First-principles data

* Si2GeN4 in Fd-3m: GGA-PBEsol cell volume per atom 9 Å^3/atom
* ordered Mg<sub>0.25</sub>Cd<sub>0.25</sub>Zn<sub>0.5</sub>O in Amm2: PET-OMAD-S (machine-learned potential) cell volume per atom 13 Å^3/atom
* ordered Zr<sub>0.2</sub>Ti<sub>0.8</sub>N in Immm: GGA-PBEsol cell volume per atom 10 Å^3/atom
* NbReSi in P-62m: GGA-PBEsol cell volume per atom 15 Å^3/atom
* ilmenite-type lithium metatantalate: GGA-PBE cell volume per atom 12 Å^3/atom; vs experimental value: LiTaO3 (R3c): volume = 10.56 Å³/atom (diffraction)
* LiS<sub>3</sub>Te<sub>2</sub>Y<sub>3</sub> in P-62m: GGA-PBE cell volume per atom 39 Å^3/atom
* BaBiNa in P-62m: GGA-PBEsol cell volume per atom 36 Å^3/atom; vs experimental value: volume = 36.16 Å³/atom (diffraction)
* niobium diarsenide in C2/m: MACE-MPA-0 (machine-learned potential) cell volume per atom 18 Å^3/atom; vs experimental value: volume = 18.01 Å³/atom (295 K, diffraction)
* ordered W<sub>0.75</sub>Mo<sub>0.25</sub> in Cmmm: EAM (force field) cell volume per atom 16 Å^3/atom
* HgAl2Se4 in C2: PET-OMAD-S (machine-learned potential) cell volume per atom 25 Å^3/atom; vs experimental value: HgAl2Se4 (I-4): volume = 24.99 Å³/atom (diffraction)
* Al<sub>3</sub>Co<sub>2</sub>Ru in P-3m1: GGA-PBEsol cell volume per atom 12 Å^3/atom
* Y3LuAl2O9 in P31m: GGA-PBE cell volume per atom 13 Å^3/atom